DFT results

At the HSE06 level, the (100) facet of Ag2HgSI2 (Cmc2_1) (13.6 Å thick film) shows an ionization potential of 6.57 eV.
According to TASK, the (010) facet of CdS (Pmmn) (19.1 Å thick film) has an ionization potential of 6.20 eV. In the lab, CdS (P63mc) shows an ionisation energy of 7.26 eV (photoemission).
According to HSE06, the (010) facet of Cd4ZnS4Se (Imm2) (4.1 Å thick film) has an ionization potential of 6.36 eV.
At the LDA level, a 2D form of BiSBr (P2_1/m) (2-layer-thick film) shows an ionization potential of 6.91 eV.